Q: What does DFT-PBEsol give for trigonal Al3NAsSb (#156) (remark: doubtful: the result may have an error that comes from the set-up or the analysis)?
A: The mean radius of the first coordination shell around the aluminum site is 2.371 angstrom.

Q: What does HSE06@PBE give for tetragonal BAlP2 (#115)?
A: The calculated minimum direct band gap is 1.464 eV.

Task: estimate the BLYP result for tetragonal WNiSr2O6.
Answer: maximum spin magnetic moment on a single atom 1.555 μ_B
As measured, WNiSr2O6 (I4/m) has an ordered moment of 1.9 μB (for Ni, give or take 0.2, at 1.5 K, by neutron diffraction, on a powder).

Q: What does SevenNet-l3i5 (machine-learned potential) give for a freestanding sheet of MoTiTe4 (uniaxially strained by +2% along a shortest lattice vector) (remark: doubtful: it relaxed to a cell whose proportions differ from the given one's by over 8%)?
A: The strain energy E_s is 0.950 meV per atom and the uniaxial membrane stress (negative in compression) is 0.392 N/m.

Task: estimate the LAK result for orthorhombic WMoO5 (#65).
Answer: near-Fermi-level density of states (DOS, window half-width ≈ 0.4 eV) 0.355 states/eV per atom

Task: estimate the DFT-PBE result for HfTaN2 (P-3m1).
Answer: wavenumber of the lowest-lying optical phonon at the Brillouin zone centre (negative if imaginary) 117.3 cm⁻¹

Q: What does DFT-PBEsol give for cubic Fe (#225) (remark: doubtful)?
A: The C44 is 270.6 GPa, the ν (Hill average) is 0.250, the longitudinal sound velocity v_l (polycrystalline) is 7.822 km/s, the S-wave velocity of the polycrystalline material is 4.515 km/s and the Θ_D (elastic) is 696.2 K.
Experimentally, Fe (Im-3m) has a Poisson's ratio of 0.291 (isotropic-solid value), a longitudinal speed of sound of 5950 m/s (293 K) and a transverse speed of sound of 3224 m/s (293 K). Experimentally, Fe (α, Im-3m) has a Debye temperature of 470 K (bulk).

Task: estimate the PET-OMAD-S (machine-learned potential) result for hexagonal MoNbN2 (#194).
Answer: wavenumber of the lowest-lying optical phonon at the Brillouin zone centre (negative if imaginary) 131.9 cm⁻¹

Q: What does GFN1-xTB (tight binding) give for Cu4Cl3Br (P3m1) (+2.4% uniaxial strain along [1-100])?
A: The average volume per atom is 21.8 Å^3/atom.

Q: What does rev-vdW-DF2 give for orthorhombic WSnO5 (#26)?
A: The enthalpy of formation is -1.78 eV atom⁻¹.

Q: What does DFT-r2SCAN give for α-Cr2O3?
A: The maximum spin magnetic moment on a single atom is 2.795 μ_B.
Experiment gives it an ordered moment of 2.8 μB (for Cr, 4.2 K).

Q: What does DFT-r2SCAN give for orthorhombic Pt4YLaSi4 (#65) (uniaxial strain ε = +0.5% along [100])?
A: The average volume per atom is 18.2 Å^3/atom.

Q: What does DFT-PBE give for Cu2CdZnO4 (Cm)?
A: The mean Cu-site bond distance (CN = 4) is 2.002 angstrom.

Task: estimate the DFT-PBEsol result for trigonal Al2InSb3 (#156).
Answer: length of lattice vector a 4.415 angstrom, cell length c 21.84 angstrom, density ρ 4.812 g/cc and avg. NN distance r_NN 2.688 angstrom

Q: What does DFT-PBEsol give for orthorhombic Zr2HfSiO8 (#38)?
A: The average volume per atom is 10.6 Å^3/atom.

Q: What does revPBE give for rhombohedral Ge2SiC2 (#160) (remark: doubtful: it includes the strain energy of another functional's geometry)?
A: The enthalpy of formation is 0.75 eV atom⁻¹.

Q: What does PBE+D3(BJ) give for trigonal ZnMgO2 (#156) (P3m1 chemical order, 38% hetero-pairs)?
A: The average volume per atom is 12.0 Å^3/atom.

Task: estimate the r2SCAN+rVV10 result for orthorhombic MoTi (#25) (remark: doubtful: it includes the strain energy of another functional's geometry).
Answer: enthalpy of formation -0.08 eV atom⁻¹

Task: estimate the HSE06@PBE result for tetragonal Sn2Cs2Cl3Br3 (#115).
Answer: calculated minimum direct band gap 0.795 eV
Experimentally, CsSnCl1.5Br1.5 (alloy, Pm-3m) has a band gap of 2.26 eV (diffuse reflectance).

Task: estimate the r2SCAN+D3(BJ) result for SiH (P-3m1).
Answer: length of lattice vector a 3.860 angstrom, density ρ 1.515 g/cc, avg. NN distance r_NN 1.488 angstrom, min. H–1NN distance 1.488 angstrom and maximum first-shell bond length around hydrogen 1.488 angstrom
As measured, it has a = 3.83, c = 5.4 Å (diffraction).

Task: estimate the DFT-PBEsol result for cubic Al3Ag (#221) (constrained to the CuAl3 lattice).
Answer: bulk elastic modulus 145 GPa

Task: estimate the PET-MAD-S 1.6 (machine-learned potential) result for orthorhombic Al2LaBaGe2 (#25).
Answer: bulk elastic modulus 57 GPa

Q: What does PBE+D3(BJ) give for NbS2 (R-3m)?
A: The near-Fermi-level density of states (DOS, window half-width ≈ 0.2 eV) is 0.560 states/eV per atom and the average Fermi velocity is 4.609 10⁵ m/s.

Task: estimate the DFT-PBE result for rhombohedral PbSi7 (#160).
Answer: calculated energy band gap 0.00 eV